First-principles data

formula; space group; case; method; volume [Å^3/atom]; experimental value
copper germanium selenide; Cc, no. 9; -; DFT-PBEsol; 21.3; volume 21.48 Å³/atom (293 K, diffraction)
CdLi2STe; P3m1, no. 156; +3% (0001) biaxial strain; DFT (r2SCAN); 23.4; -
Zn2Hg3S5; R3m, no. 160; +2% (11-20) biaxial strain; hybrid DFT (HSE06); 24.0; -
Al3Cu3Ru; R3m, no. 160; ε_[11-20] = +2%, uniaxial; HISS; 13.7; -
NiRhVNb5; Pmm2, no. 25; -; hybrid DFT (HSE06); 15.9; -
CoZrGe2; P4/nmm, no. 129; -; DFT-PBEsol; 15.6; -
Tl3SO3F3; R3, no. 146; -; DFT-PBEsol; 22.3; -
GaBSi4As2; I-4, no. 82; -; PET-MAD-S 1.6 (machine-learned potential); 18.7; -